* A15 V3Sb: r2SCAN meta-GGA volume 14.8 A^3/atom [measured: volume 14.71 Å³/atom (diffraction)]